Q: What does PET-OMat-S (machine-learned potential) give for TiCo (No. 221) ((001) plane strained biaxially by -3%) (remark: not the ground state)?
A: The lowest zone-center optical phonon frequency (negative if imaginary) is 221.5 1/cm.

Task: estimate the GFN1-xTB (tight binding) result for ordered W$_{0.5}$Mo$_{0.5}$S$_{0.75}$Se$_{1.25}$ (No. 8) (+2% (100) biaxial strain, out-of-plane dimension fixed).
Answer: average electron effective mass 0.72 m_0

Task: estimate the DFT (r2SCAN) result for zinc aluminate spinel (No. 227) ((001) plane strained biaxially by -2.4%).
Answer: average electron effective mass 0.38 m_0

Task: estimate the DFT (PBE) result for BiSb (R3m) (+1.5% biaxial strain in the (11-20) plane).
Answer: strain energy per atom 2.772 meV per atom and average in-plane stress (tensile positive) 0.846 GPa

Task: estimate the PET-OMAD-S+D3(BJ) (machine-learned potential) result for ordered In$_{0.5}$Ga$_{0.5}$S (No. 187) ((0001) plane strained biaxially by +1%).
Answer: volume per atom 23 A^3/atom

Task: estimate the PW91 result for Pd (Fm-3m).
Answer: volume per atom 15 A^3/atom
Measurements on Pd (Fm-3m) find a volume of 14.75 Å³/atom (diffraction).

Task: estimate the MS2 result for Ba$_2$TiSnO$_6$ (No. 123).
Answer: calculated minimum direct energy gap 2.470 eV

Q: What does PBE+D3(BJ) give for CdCl2-type magnesium chloride ((0001) plane strained biaxially by +2%)?
A: The volume per atom is 23 A^3/atom.
When unstrained MgCl2 (R-3m) is measured, the volume is 21.88 Å³/atom (diffraction).

Task: estimate the DFT (PBEsol) result for Sc2YN3 (I4/mmm) (+1.6% biaxial strain in the (001) plane).
Answer: volume per atom 13 A^3/atom

Q: What does DFT (PBE) give for ordered CuIn$_{0.5}$Ga$_{0.5}$Se$_2$ (No. 82) ((110) plane strained biaxially by +1.5%)?
A: The volume per atom is 25 A^3/atom.

Q: What does DFT (LDA) give for PbSnBi$_2$ (No. 156) ((0001) plane strained biaxially by +1.5%)?
A: The density of states within about 0.2 eV of the Fermi energy is 0.295 states/eV per atom.

Task: estimate the PBE+U result for Na2NiO2F (P-3m1).
Answer: net magnetic moment μ 0.2 μB per atom

Q: What does DFT (r2SCAN) give for Hf2ZrSnS8 (I-42m)?
A: The average electron effective mass is 0.60 m_0.

Task: estimate the GW (G₀W₀@PBE) result for YScGaN3 (Imm2).
Answer: calculated VBM–CBM gap 1.8 eV

Task: estimate the PET-OMat-S (machine-learned potential) result for Nb$_8$Ni$_2$SiSb (No. 89) (remark: without LO-TO splitting).
Answer: highest Γ-point phonon frequency 417 1/cm

Task: estimate the DFT (r2SCAN) result for ordered ZnS$_{0.25}$Se$_{0.25}$Te$_{0.5}$ (No. 38) (remark: doubtful: it includes the strain energy of another functional's geometry).
Answer: formation energy per atom -0.7 eV per atom

Q: What does DFT (PBEsol) give for Ga$_5$InN$_6$ (No. 146)?
A: The volume per atom is 12 A^3/atom.

Q: What does DFT (PBEsol) give for TiNbN2 (P4/mmm)?
A: The cell length a is 3.047 angstrom, the c-axis lattice parameter is 4.284 angstrom, the ρ is 7.044 g/cm3, the mean distance to the closest neighbouring atom is 2.142 angstrom, the shortest N–neighbor distance in the first coordination shell is 2.142 angstrom and the longest N–neighbour distance in the first coordination sphere is 2.155 angstrom.

Task: estimate the PW91 result for BaSiCO (No. 156).
Answer: volume per atom 16 A^3/atom

Q: What does DFT (r2SCAN) give for wurtzite copper(I) iodide (No. 186)?
A: The volume per atom is 27 A^3/atom.
In the lab, CuI (P63mc) shows a volume of 28.51 Å³/atom (diffraction).

Q: What does SevenNet-l3i5 (machine-learned potential) give for ordered ZrS$_{1.75}$Se$_{0.25}$ (No. 160)?
A: The formation energy per atom is -1.5 eV per atom.

Q: What does BLYP give for Ba$_2$ZnTeO$_6$ (No. 225) ((001) plane strained biaxially by -2%)?
A: The calculated minimum direct energy gap is 0.795 eV.

Task: estimate the DFT (PBEsol) result for HfSi$_3$C$_4$ (No. 156).
Answer: ρ 5.543 g/cm3, mean distance to the closest neighbouring atom 1.919 angstrom, cell length a 3.188 angstrom, c-axis lattice parameter 10.58 angstrom and average nearest-neighbor distance at the 4-coordinate Hf site 2.098 angstrom

Task: estimate the optB86b-vdW result for ordered Ta$_{0.25}$Nb$_{0.75}$C (No. 187) (+2.4% (0001) biaxial strain, out-of-plane dimension fixed) (remark: doubtful).
Answer: density of states within about 0.2 eV of the Fermi energy 0.492 states/eV per atom